Computed values

ordered Ta₀.₅Nb₀.₅Mn in #123, in the HfNbMn₂ lattice / PBEsol+DMFT / largest local d moment surviving at long times in the paramagnet: 0.134 μ_B / max. instantaneous d moment: 1.827 μ_B / mass enhancement factor: 1.243
Al2SiSe in I-42d / r2SCAN+D3(BJ) / electron effective mass: 0.35 m_e
Cu₂CdCl₄ in #111 / PET-OMAD-S (machine-learned potential) / Hill-averaged shear modulus GH: 7.64 GPa / Hill-averaged Young's modulus: 20.71 GPa / stiffness matrix element C11: 28.73 GPa / stiffness matrix element C12: 20.99 GPa / stiffness matrix element C13: 21.04 GPa / stiffness matrix element C33: 31.16 GPa
Sr2TeBr2 in P-3m1 / DD-RSH-CAM / theoretical band gap: 4.57 eV
InHfF5 in Imm2 / vdW-DF / electron effective mass: 0.64 m_e
TiAg₃ in #194 / AM05 / net magnetization: 0.21 Bohr magnetons per atom
CdSnZn₂Te₄ in #82, +0.75% [001] uniaxial strain / PBEsol (remark: without LO-TO splitting) / highest phonon wavenumber at q = 0 (without LO–TO splitting): 178 cm-1
ScInAlN3 in P3m1, +2% biaxial strain in the (0001) plane / r2SCAN / total energy per atom referenced to zero strain: 12.90 meV atom⁻¹ / average of the two in-plane principal stresses (tension taken as positive): 9.558 GPa
Rh in #139 / PBEsol / atomic volume: 13.8 Å^3/atom; vs experimental value: Rh (Fm-3m): volume = 13.75 Å³/atom (diffraction)
TiCu2Al in Fm-3m, +3% uniaxial strain along [110], other dimensions held / LDA / theoretical band gap: 0.00 eV
Mg₃HgZn₂Te₆ in #156 / PBEsol (remark: doubtful) / mean electronic dielectric constant ε∞: 7.857 / average κL at 300 K: 2.521 W m-1 K-1 / κL perpendicular to c at 300 K: 3.099 W m-1 K-1 / lattice thermal conductivity κL along c at 300 K: 1.366 W m-1 K-1 / average lattice thermal conductivity of the isotopically pure crystal at 300 K: 2.569 W m-1 K-1 / zero-frequency electronic refractive index (directional average): 2.803
K2H2SSe in Pm / revPBE0 / theoretical lowest direct bandgap: 4.973 eV
AgInSe₂O₈ in #12 / PBEsol (remark: doubtful) / static dielectric constant: 9.4
2H-WS2 in P63/mmc, +3.6% shear strain between [0001] and [11-20] / LDA / total energy per atom referenced to zero strain: 1.691 meV atom⁻¹ / shear stress: 0.883 GPa
KTlO₂ in #164 / r2SCAN / density: 7.140 g/cm3 / avg. NN distance rNN: 2.436 Å / unit-cell parameter a: 3.404 Å / c: 6.385 Å / avg. NN distance at the Tl site (6 neighbors): 2.325 Å
Hf2Ti2CN3 in P4mm / r2SCAN / formation enthalpy: -1.73 eV per atom
NbPt₂ in #71, (001) in-plane biaxial strain of +0.8% / HSE06 / density of states within about 0.2 eV of the Fermi energy: 0.434 states/eV per atom / mean Fermi velocity ⟨vF⟩: 7.680 10⁵ m/s / total energy per atom referenced to zero strain: 3.143 meV atom⁻¹ / average of the two in-plane principal stresses (tension taken as positive): 3.942 GPa
As4SeS3Cl4 in Cm / rVV10 / formation enthalpy: -0.51 eV per atom
MgLaCu2 in R-3m / r2SCAN / atomic volume: 20.9 Å^3/atom
Na₃Ba₂CaP₂Bi in #38 / PET-MAD-S 1.6 (machine-learned potential) / Hill-averaged shear modulus GH: 24.61 GPa / Hill-averaged Young's modulus: 59.45 GPa / polycrystalline Poisson's ratio ν (Hill average): 0.208 / isotropic aggregate VP: 3.983 km/s / polycrystalline transverse sound velocity: 2.419 km/s / Debye characteristic temperature from elastic data: 259.9 K
Mg₂SbH in #129 / PBEsol / formation enthalpy: -0.23 eV per atom
gamma-P₃N₅, under an applied pressure of 8 GPa / r2SCAN (remark: without LO-TO splitting) / highest phonon wavenumber at q = 0 (without LO–TO splitting): 1207 cm-1
La₂SiO₅ in #141 / HSE06 / theoretical band gap: 3.69 eV; vs experimental value: La2SiO5 (P21/c): optical gap = 4.94 eV (undoped, indirect-allowed Tauc plot, diffuse reflectance)
Ga₂B₄As₃Sb₃ in #156, +2% equibiaxial strain in (0001), other strain components zero / PBEsol (remark: without LO-TO splitting) / highest phonon wavenumber at q = 0 (without LO–TO splitting): 631 cm-1